Computed values

NbTaLi2O6 in R-3, under biaxial strain of +2% in the (0001) plane by PBEsol -> a 5.269 angstrom, unit-cell edge length c 13.53 angstrom, mass density 5.875 g/cm3, mean nearest-neighbor separation 1.999 angstrom, min. Li–1NN distance 2.051 angstrom, distance from lithium to the furthest atom in its first coordination sphere 2.051 angstrom
ReMoS3Te in P3m1, under biaxial strain of -1.5% in the (0001) plane by PBE+D3(BJ) -> a 3.128 angstrom, unit-cell edge length c 12.79 angstrom, mass density 7.751 g/cm3, mean nearest-neighbor separation 2.447 angstrom, min. Re–1NN distance 2.346 angstrom, distance from rhenium to the furthest atom in its first coordination sphere 2.346 angstrom
MnAg2Si2O6 in Fdd2 by PBE+U -> a 7.868 angstrom, lattice parameter b 21.95 angstrom, unit-cell edge length c 7.387 angstrom
YO in F-43m by PBEsol -> a 5.212 angstrom, mass density 4.921 g/cm3, mean nearest-neighbor separation 2.257 angstrom, min. O–1NN distance 2.257 angstrom, distance from oxygen to the furthest atom in its first coordination sphere 2.257 angstrom
Mo3TaS8 in P-6m2, under biaxial strain of +1.5% in the (0001) plane by PBE+D3(BJ) -> a 3.235 angstrom, unit-cell edge length c 23.92 angstrom, mass density 5.554 g/cm3, mean nearest-neighbor separation 2.427 angstrom, min. Mo–1NN distance 2.418 angstrom, distance from molybdenum to the furthest atom in its first coordination sphere 2.419 angstrom
CrInO3 in R3c by PBE -> a 5.306 angstrom, unit-cell edge length c 13.86 angstrom, mass density 6.335 g/cm3, mean nearest-neighbor separation 2.019 angstrom
spinel Cr2CuSe4 by PBEsol -> a 10.22 angstrom, mass density 6.010 g/cm3, mean nearest-neighbor separation 2.383 angstrom; vs experimental value: a = 10.335 Å (powder, X-ray diffraction), density = 5.818 g/cm³ (spinel, ceramic, X-ray density)
TlCsAs2F12 in P-1, under biaxial strain of -2.4% in the (001) plane by PBE -> a 5.134 angstrom, lattice parameter b 5.141 angstrom, unit-cell edge length c 10.76 angstrom, mass density 4.276 g/cm3, mean nearest-neighbor separation 1.940 angstrom, min. Tl–1NN distance 3.048 angstrom
Nb5HfN6 in C2/m, -1.5% [100] uniaxial strain by PBE -> a 15.99 angstrom, lattice parameter b 3.132 angstrom, unit-cell edge length c 5.539 angstrom, mass density 9.188 g/cm3, mean nearest-neighbor separation 2.192 angstrom, min. Hf–1NN distance 2.168 angstrom
IrNiCl6 in C2, -4.5% [100] uniaxial strain by PBE+D3(BJ) -> a 5.697 angstrom, lattice parameter b 10.49 angstrom, unit-cell edge length c 5.908 angstrom, mass density 4.566 g/cm3, mean nearest-neighbor separation 2.314 angstrom, min. Cl–1NN distance 2.297 angstrom
NiPtFe6 in P4/mmm by PBEsol -> a 3.908 angstrom, unit-cell edge length c 6.184 angstrom, mass density 10.36 g/cm3, mean nearest-neighbor separation 2.468 angstrom, min. Pt–1NN distance 2.541 angstrom, distance from platinum to the furthest atom in its first coordination sphere 3.092 angstrom
CrZn2As2O9 in P1 by PBE+U -> a 8.109 angstrom, lattice parameter b 8.115 angstrom, unit-cell edge length c 8.140 angstrom